First-principles data

Formula, Symmetry, Case, experimental value, Theory, Result
LiB₆C, Amm2, -, -, DFT-PBE, calculated smallest direct gap 1.60 eV
BaNa₂Ge₄, I4̄2m, -, -, DFT-r2SCAN, cell volume per atom 28.1 Å³/atom
Ni₃Li, Imm2, "double counting: fixed, kelvin: 600", -, "PBEsol+DMFT at 600 K with a fixed double counting, paramagnetic", "band gap of the paramagnetic state from DMFT 0.0 eV; m*/m_band (DMFT) 2.1; linear specific-heat coefficient γ (DMFT, per f.u.) 42.9 mJ/(mol K²); largest persistent on-site moment along one axis in the paramagnetic DMFT solution 0.3 Bohr magnetons; maximum root-mean-square z component of the instantaneous local moment in DMFT 1.01 Bohr magnetons"
Th₂CO₂, P3̄m1, -, -, DFT-r2SCAN, total magnetic moment per atom 0.00 μB/atom
hexagonal MoTe₂, -, -, "band gap = 0.96 eV (2H (alpha), 77 K, scanning tunneling spectroscopy)", r2SCAN+rVV10, calculated energy band gap 0.87 eV
GaPd₂Th, Pnma, -, -, DFT-r2SCAN, formation enthalpy -0.88 eV/atom
defect chalcopyrite HgGa2Te4, I-4, -, -, DFT-r2SCAN, cell volume per atom 32.7 Å³/atom
TlSrF3, R3c, -, -, r2SCAN+rVV10, bulk modulus K 33 GPa
CuSiB₆, Pbca, -, -, HSEsol, calculated smallest direct gap 1.92 eV; density 3.73 g cm⁻³; E_hull (compound itself excluded from the hull) 35 meV per atom
Ti₃Hf₂S₂, C2/m, -, -, DFT-r2SCAN, total magnetic moment per atom 0.00 μB/atom
delafossite LuAgO₂, -, -, -, DFT-HSE06, calculated energy band gap 3.50 eV
LiBaP, P63/mmc, -, -, DFT-r2SCAN, density 3.78 g cm⁻³; E_hull (compound itself excluded from the hull) -40 meV per atom; E_coh 3.44 eV/atom
Lu3PS3, Pm-3m, -, -, "PBEsol, at 300 K with vibrations", PBEsol volume at room temperature including vibrational effects 21.98 Å³/atom
anti-Ruddlesden–Popper Ca4As2O, I4/mmm, -, -, r2SCAN+rVV10, density 3.46 g cm⁻³; E_hull (compound itself excluded from the hull) -54 meV per atom; E_coh 4.53 eV/atom
PbCdLi₂, F4̄3m, -, -, DFT-r2SCAN, rigidity modulus 17 GPa; E 44 GPa
PtTeCl, P2₁/c, -, -, r2SCAN+D4, density 7.89 g cm⁻³; E_hull (compound itself excluded from the hull) 241 meV per atom
zinc-blende CuCl, -, -, "band gap = 3.39 eV (low temperature, exciton energy plus binding energy, exciton spectroscopy)", DFT-r2SCAN, calculated smallest direct gap 0.97 eV
L12 Ir₃Ti, -, -, -, DFT-r2SCAN, density 18.16 g cm⁻³; E_coh 7.30 eV/atom; density of states at the Fermi level 0.67 per eV per atom
FeMnLuO₄, R3m, -, -, r2SCAN+U, formation enthalpy -2.57 eV/atom
Bi₃TlO₄Cl₂, P4/mmm, -, -, r2SCAN+rVV10, calculated energy band gap 0.41 eV
CuCs₃F₅, C2/c, -, -, DFT-r2SCAN, total magnetic moment per atom 0.00 μB/atom
CdCuPS₄, Pna2₁, -, -, DFT-r2SCAN, calculated energy band gap 1.71 eV
Ti₄CdCu₃O₁₂, Im3̄, -, -, DFT-PBE, calculated smallest direct gap 0.60 eV
Rb₂Te₅, C2/m, -, -, DFT-HSE06, calculated smallest direct gap 1.25 eV